PdO2F (space group C222_1, No. 20) by MS-PBEl => electronic density of states near the Fermi level (within about 0.2 eV) 0.488 states/eV per atom
Ba2SrRuO6 (space group I4/m) by HISS (remark: not the ground state; doubtful) => calculated band gap 1.4 eV
MgCdZn4Se2Te4 (space group C222, No. 21) by DFT (r2SCAN) => mh* (harmonic average over directions) 0.285 m₀, max. Γ phonon freq. (computed cell) 288.2 cm⁻¹, enthalpy of mixing ΔH_mix from the I-4m2 end members CdZn2SeTe2 and MgZn2SeTe2 -0.513 meV atom⁻¹
WV2SiC4 (space group P3m1) by hybrid DFT (HSE06) => lowest zone-center optical phonon frequency (negative if imaginary) 86.82 cm⁻¹
WPt4Pd (space group Pmmm, No. 47) by DFT (r2SCAN) => cell length a 2.761 Å, unit cell dimension b 3.983 Å, lattice constant c 8.294 Å, D_calc 19.50 g/cc, avg. NN distance rNN 2.712 Å, mean separation ⟨d⟩ between tungsten and its 12 closest neighbors 2.759 Å
TaW (space group Cmmm, No. 65) by MS-PBEl => volume 17 Å³/atom
TaRuRhGa (space group F-43m, No. 216), on the lattice of ZrRuRhGa by DFT (PBEsol) (remark: without LO-TO splitting) => highest phonon wavenumber at q = 0 (without LO–TO splitting) 172 cm⁻¹
Sc2InAlN4 (space group Cmmm), -3% biaxial strain in the (100) plane by DFT (r2SCAN) => cell length a 6.400 Å, unit cell dimension b 8.664 Å, lattice constant c 3.035 Å, D_calc 5.678 g/cc, avg. NN distance rNN 2.127 Å, smallest first-neighbour distance of scandium 2.173 Å
SrAl2HfO6 (space group R3) by BLYP (remark: doubtful: it includes the strain energy of another functional's geometry) => formation enthalpy -3.2 eV/atom
Hf3PbO8 (space group Immm), -1% biaxial strain in the (001) plane by DFT (PBEsol) => volume 13 Å³/atom
post-perovskite calcium metastannate by DFT (PBEsol) => K0 141 GPa [measured: CaSnO3 (Pnma): bulk modulus = 162.6 GPa (single crystal, single-crystal X-ray diffraction under pressure)]
SbInSe3 (space group R3c) by vdW-DF (remark: without LO-TO splitting) => highest phonon wavenumber at q = 0 (without LO–TO splitting) 179 cm⁻¹
t-hafnium(IV) oxide, at 7.5 GPa by M06-SX => calculated minimum vertical band gap 6.917 eV [measured: HfO2 (phase not stated) at ambient pressure: smallest direct gap = 5.9 eV]
gamma-lithium metaborate by RPA@r2SCAN => formation enthalpy -2.6 eV/atom [measured: LiBO2 (P21/c): formation enthalpy = -246.7 kcal/mol (298 K)]
Zr2CoNi (space group P2_1/m, No. 11), -0.5% biaxial strain in the (001) plane by MACE-MPA-0 (machine-learned potential) (remark: without LO-TO splitting) => highest phonon wavenumber at q = 0 (without LO–TO splitting) 194 cm⁻¹
Al2NP (space group R3m, No. 160), -1.5% biaxial strain in the (0001) plane by rSCAN => strain-induced change in total energy 5.751 meV atom⁻¹, average in-plane stress (tensile positive) -4.129 GPa